Computed values

* CoRhNi2Cu2 intermetallic (Pmm2, #25), (1+1) SL: LDA (remark: doubtful: it includes the strain energy of another functional's geometry) E_f 0.11 eV atom⁻¹
* SnGeSi4 (I-4m2), 1 + 1 superlattice: GGA-PBEsol G_Hill 50.21 GPa, Hill Young's modulus E_H 123.9 GPa, highest phonon frequency at q = 0 for the cell used in the calculation 462.1 cm-1, Poisson's ratio (Voigt–Reuss–Hill average) 0.234, theoretical Vickers hardness (H_v, empirical model) 7.582 GPa, longitudinal sound speed in the polycrystalline material 6.227 km/s
* wurtzite AlAs (P6_3mc, #186): GW (G0W0 from PBE) calculated energy band gap 2.36 eV; vs experimental value: AlAs (F-43m): band gap = 2.16 eV
* TiNbCuRuAl4 (Pmm2, #25), (1+1) SL: GGA-PBE theoretical density 5.641 g cm⁻³, mean nearest-neighbour distance 2.662 Å, a-axis length 3.739 Å, cell length b 3.962 Å, unit-cell parameter c 8.212 Å, average distance from Ru to its 12 nearest neighbors 2.773 Å
* BiSbSTe2, sheet: LDA (remark: doubtful: it includes the strain energy of another functional's geometry) E_f -0.14 eV atom⁻¹
* BiSbTe3, 2D sheet, two monolayers stacked with a 180° twist, tellurium above deeper-lying tellurium: LDA EA 4.60 eV
* GeSSe, 2D sheet: PET-OMat-S+D3(BJ) (machine-learned potential) E_f -0.16 eV atom⁻¹
* WSSe, 2D sheet: PBE+D3(BJ) (remark: doubtful) E_vac − E_VBM 5.03 eV
* MgCd2ZnTe4 (magnesium cadmium zinc telluride) (Cm, #8): PET-OMat-S (machine-learned potential) E_f -0.56 eV atom⁻¹
* WSe2 (tungsten selenide), 2D sheet, untwisted bilayer, Se facing a hollow of the other layer: LDA adhesion energy between the two layers 0.201 J/m²
* HfZrTi2N2 (hafnium zirconium titanium nitride) (P2_1, #4), (2+2) SL: r²SCAN (remark: doubtful: it includes the strain energy of another functional's geometry) E_f -1.39 eV atom⁻¹
* RhNiCu intermetallic (Imm2, #44): GGA-PBEsol E_f 0.09 eV atom⁻¹
* Sb2Se3, 2D sheet: PBE+D3(BJ) E_vac − E_VBM 5.39 eV
* FeMo intermetallic (P4/nmm, #129), (2+2) SL: GGA-PBE (remark: not the ground state) calculated energy band gap 0.00 eV
* Fe6NiPt intermetallic (P4/mmm, #123), (2+2) SL: GGA-PBEsol calculated energy band gap 0.00 eV
* HfZrSO (P3m1), 1 + 1 superlattice: MACE-MPA-0+D3(BJ) (machine-learned potential) E_f -1.90 eV atom⁻¹
* Bi3N4, sheet, two layers, parallel, N over Bi: PBE+D3(BJ) density of states within about 0.2 eV of the Fermi energy 0.569 states/eV per atom, adhesion energy between the two layers 1.128 J/m²
* SnO2 (tin oxide), 2D sheet: PBE+D3(BJ) a-axis length 3.215 Å, mean nearest-neighbour distance 2.117 Å, vertical height h between the lowest and highest atoms 2.035 Å
* KTlTeCl6 (R-3m, #166), (2+2) SL: PW91 (remark: doubtful) electron effective mass m* 0.45 m_0
* MoTe2 (molybdenum telluride), 2D sheet, 180°-twisted bilayer, Te-on-Mo stacking: rev-vdW-DF2 E_vac − E_VBM 5.01 eV
* KCuMnS2 (I-4m2): MACE-MPA-0 (machine-learned potential) E_f -0.73 eV atom⁻¹
* CuAu-ordered Ga2SbAs (P-4m2), 1 + 1 superlattice: GGA-PBEsol (remark: doubtful: the k-mesh, or the interpolation on it, may be too coarse) bulk elastic modulus 57 GPa
* WSeTe, 2D sheet, parallel bilayer, Se-on-W stacking: PBE+D3(BJ) calculated energy band gap 0.95 eV
* FeCoB2 (Amm2): WC density of states within about 0.4 eV of the Fermi energy 0.644 states/eV per atom, spin polarization near the Fermi level -17.33 %, largest local spin magnetic moment μ_spin 0.807 μ_B